Task: estimate the a fit to the RPA's screening (on r²SCAN's bands) result for triclinic AlGa2AsTe3 (P1).
Answer: inverse range of the dielectric screening 1.16 Å⁻¹

Q: What does r2SCAN give for BaNd2ZnO5 (I4/mcm)?
A: The formation energy per atom is -3.04 eV per atom.

Task: estimate the r2SCAN result for a dilute Hf solute in Zr7In3N2 (Cmmm).
Answer: ΔH_sol(Hf on In site) 0.12 eV, solution energy of Hf on the In site at saturation 0.18 eV and volume change per Hf atom substituting for In 4.1 Å³

Q: What does r²SCAN+rVV10 give for monoclinic NiHg2Cs2Br8 (C2/m)?
A: The average volume per atom is 32.5 Å^3/atom.

Task: estimate the r2SCAN result for orthorhombic GaY2As (Cmcm).
Answer: total magnetic moment per atom 0.00 μ_B/atom

Q: What does LDA against the same mixture relaxed again give for tetragonal InNi2Sc2 (P4/mbm) (compare: mixture)?
A: The E(compound) − E(competing-phase mixture) in DFT-LDA is 9 meV per atom.

Q: What does r2SCAN give for interstitial H in In2AlN3 (Cmc21) (remark: may include the filling of a band)?
A: The binding energy (BE) of one additional H atom is -1.46 eV.

Q: What does r2SCAN give for monoclinic YSb3Se6 (P2_1/m)?
A: The electronic dielectric permittivity εel (r2SCAN meta-GGA) is 11.48.

Q: What does r2SCAN give for Ce2NiN3 (Immm)?
A: The average volume per atom is 13.2 Å^3/atom.

Q: What does r²SCAN+U+rVV10 give for a (110) slab of clinopyroxene MnSrGe2O6?
A: The EA (semi-local DFT) is 3.68 eV and the depth of the valence band maximum below the vacuum level in semilocal DFT is 5.57 eV.

Task: estimate the HSE06 result for La16InGa15O48 (R-3).
Answer: total magnetic moment per atom 0.00 μ_B/atom

Task: estimate the r²SCAN+rVV10 result for a (102) slab of defect chalcopyrite Al2CdTe4.
Answer: γ_surf 0.55 J/m2

Task: estimate the r²SCAN+rVV10 result for orthorhombic gadolinium tritelluride (Cmcm).
Answer: bulk modulus B 46 GPa

Q: What does r²SCAN+rVV10 give for the (11-1) surface of Y3Fe2Ru4 (P-1)?
A: The γ_surf is 2.14 J/m2.

Q: What does r2SCAN give for cubic NiMn28 (I-43m)?
A: The energy cost of the most favourable interchange of two atoms of different species is -1.08 eV.

Q: What does HSE06 give for orthorhombic Li4MnB2O6 (Pnnm)?
A: The theoretical VBM–CBM gap is 4.88 eV.

Task: estimate the r²SCAN+U+rVV10 result for cubic spinel zinc gallate.
Answer: total magnetic moment per atom 0.00 μ_B/atom

Task: estimate the r²SCAN+rVV10 result for a (101) slab of orthorhombic InPdSr (Pnma).
Answer: γ_surf 0.80 J/m2

Q: What does HSE06 give for tetragonal NbGdNaKO5 (P4/nmm)?
A: The theoretical smallest valence-to-conduction band separation at the same k-point is 4.73 eV and the theoretical band gap including spin-orbit coupling is 4.72 eV.

Task: estimate the r²SCAN+rVV10 result for orthorhombic Zn2CdO3 (Cmc2_1).
Answer: bulk modulus B 139 GPa

Q: What does r²SCAN+rVV10 give for D024 Pd3Hf?
A: The formation energy per atom is -0.89 eV per atom.
Measurements on it find a formation enthalpy of -354 kJ/mol (powder, direct synthesis calorimetry).

Task: estimate the r2SCAN result for a (20-21) slab of hexagonal triniobium aluminide (P6_3/mmc) (remark: perhaps lowered by a distortion).
Answer: γ_surf 2.00 J/m2

Task: estimate the HSE06 result for orthorhombic Ti7Pb8GeO32 (Fmm2).
Answer: total magnetic moment per atom 0.00 μ_B/atom

Task: estimate the r2SCAN result for Mn6FeZnN2 (P4/mmm).
Answer: bulk modulus B 137 GPa